Q: What does DD-r2SCANH give for ZnMnSiO5 (P-1) (remark: not the ground state)?
A: The computed maximum bandgap in the neighbourhood of the Fermi energy is 3.207 eV, the computed highest occupied to lowest unoccupied eigenvalue gap is 3.207 eV and the largest atomic spin magnetic moment is 2.748 μ_B.

Task: estimate the r2SCAN+D3(BJ)+SOC result for a neutral Bi vacancy in AgBiOSe (P4/nmm) (32-atom cell, from the pure elements).
Answer: E_form 2.99 eV

Task: estimate the r2SCAN meta-GGA result for a (010)-cut slab of Y3Si (approx. thickness 14 Å, Lu instead of the outermost Y).
Answer: computed band gap 0.00 eV

Task: estimate the HSE12s result for palladium-site gold in PdNiGe (P4/nmm, no. 129) (12.5% Au doping).
Answer: density of states N(E) averaged over approximately E_F ± 0.4 eV 0.235 states/eV per atom

Q: What does r2SCAN meta-GGA give for lead-site copper in Pb3Ga3Ge2SbO14 (P321, no. 150) (1 out of 6) (remark: doubtful: the result may have an error that comes from the set-up or the analysis)?
A: The average of the 8 shortest interatomic distances from the doping site is 2.521 angstrom.

Task: estimate the HSE06 hybrid DFT result for post-perovskite NaZnF3 (Cmcm).
Answer: computed maximum bandgap in the neighbourhood of the Fermi energy 6.683 eV and computed highest occupied to lowest unoccupied eigenvalue gap 6.683 eV

Task: estimate the MGGAC result for a neutral vacant indium site in MnPd6In (P4/mmm, no. 123) (32-site supercell).
Answer: density of states N(E) averaged over approximately E_F ± 0.4 eV 0.774 states/eV per atom, spin polarization ratio near the Fermi energy -15.22 %, net spin magnetization integrated over the cell 21.11 μ_B and largest atomic spin magnetic moment 4.216 μ_B

Task: estimate the HSE12s result for a (100)-oriented YIrSi3 surface (I4mm, no. 107) (6.2-Å-thick slab) (remark: doubtful: it includes the strain energy of another functional's geometry).
Answer: surface energy per unit area 1.42 J/m²

Task: estimate the HSE06 hybrid DFT result for a (001)-oriented Cs2CaF4 surface (I4/mmm, no. 139) (7.4-Å-thick slab).
Answer: CBM depth below vacuum 0.48 eV

Q: What does TASK give for silicon-site bismuth in Sn3Si3N8 (P-6, no. 174) (1 out of 6) (remark: doubtful)?
A: The net spin magnetization integrated over the cell is 0.333 μ_B and the largest atomic spin magnetic moment is 0.084 μ_B.

Q: What does HISS give for a (010)-oriented InBiO4 surface (Cmmm, no. 65) (10.6-Å-thick slab)?
A: The CBM depth below vacuum is 7.26 eV.

Task: estimate the HSE06 hybrid DFT result for the (11-20) surface of AuInBi (P3m1) (7.0 Å film) (remark: doubtful: it includes the strain energy of another functional's geometry).
Answer: surface energy per unit area 0.51 J/m²

Task: estimate the GGA-PBEsol result for a (101)-oriented Ti3Ru2 surface (P4/mmm, no. 123) (11.9-Å-thick slab).
Answer: density of states N(E) averaged over approximately E_F ± 0.2 eV 0.788 states/eV per atom

Task: estimate the TASK result for a (110) film of MgAuSb (about 11 Å thick (on the ordered crystal's own axes)).
Answer: density of states N(E) averaged over approximately E_F ± 0.2 eV 0.167 states/eV per atom

Task: estimate the PBEsol+DMFT result for a (10-10)-oriented CrIr2 surface (P-62m, no. 189) (6.2-Å-thick slab).
Answer: computed band gap 0.00 eV

Q: What does GGA-PBEsol give for BaYAgTe3 (Cmcm)?
A: The atomic volume is 31.0 A^3/atom.
In experiments on BaYAgTe3 (Cmcm), the volume is 31.42 Å³/atom (diffraction).

Q: What does HSE12 give for a nanosheet of O3-NiO2 (2-layer stack)?
A: The computed band gap is 3.34 eV.

Task: estimate the rev-vdW-DF2 result for α-Sn (Fd-3m, no. 227).
Answer: density of states N(E) averaged over approximately E_F ± 0.4 eV 0.114 states/eV per atom

Task: estimate the AM05 result for a neutral vacant oxygen site (site 6 of 7) in BaCrP2O7 (P-1, no. 2) (44-atom supercell, referenced to the pure elements) (remark: doubtful: it includes the strain energy of another functional's geometry).
Answer: E_form 4.45 eV

Q: What does MACE-MPA-0 (machine-learned potential) give for Ga5P4As (I-4m2, no. 119) (remark: without LO-TO splitting)?
A: The maximum zone-center phonon frequency (no LO-TO splitting) is 360 cm⁻¹.

Q: What does TASK give for a neutral sulfur-on-molybdenum antisite defect (site 1 of 2) in Ta2Mo2S3Se5 (P3m1, no. 156) (36-site supercell)?
A: The density of states N(E) averaged over approximately E_F ± 0.4 eV is 0.437 states/eV per atom.

Q: What does MS1 give for Sc8CN3S3 (R-3m)?
A: The density of states N(E) averaged over approximately E_F ± 0.4 eV is 0.332 states/eV per atom.

Task: estimate the HSE12 result for a (100)-oriented RbCrI3 surface (C2/m, no. 12) (13.6-Å-thick slab).
Answer: net spin moment 0.80 Bohr magnetons per atom

Task: estimate the vdW-DF2 result for a nanosheet of Y2CI2.
Answer: CBM depth below vacuum 4.77 eV

Q: What does r2SCAN+rVV10 give for a (010)-oriented MgZrNi2 surface (Amm2, no. 38) (5.0-Å-thick slab)?
A: The work function Φ is 3.95 eV.

Q: What does PET-MAD-S 1.6 (machine-learned potential) give for PtAu3 (P-6m2, no. 187)?
A: The atomic volume is 17.1 A^3/atom.

Q: What does r2SCAN+rVV10 give for Hf4IrAs (P4/mcc, no. 124)?
A: The computed band gap is 0.00 eV.

Task: estimate the HSE06 hybrid DFT result for a neutral vacant cadmium site in LiCd2GaS4 (I-42m, no. 121) (32-atom supercell, referenced to the pure elements) (remark: doubtful: it includes the strain energy of another functional's geometry).
Answer: E_form 4.95 eV

Q: What does GGA-PBEsol give for Sc6Ru5Ag (Immm, no. 71)?
A: The atomic volume is 16.3 A^3/atom.

Task: estimate the r2SCAN meta-GGA result for a neutral Al vacancy in Zr3IrRhNiAl3 (P3) (27-atom cell, from the pure elements).
Answer: E_form 2.90 eV

Q: What does SevenNet-0 (machine-learned potential) give for Mn3CuIn4 (I4/mmm) (remark: not the ground state)?
A: The ΔH_f is 0.18 eV/atom.

Q: What does GGA-PBEsol give for Y substituting for Ba in BaMn2Ge2 (I4/mmm) (1 in 5)?
A: The substitution energy is -0.10 eV.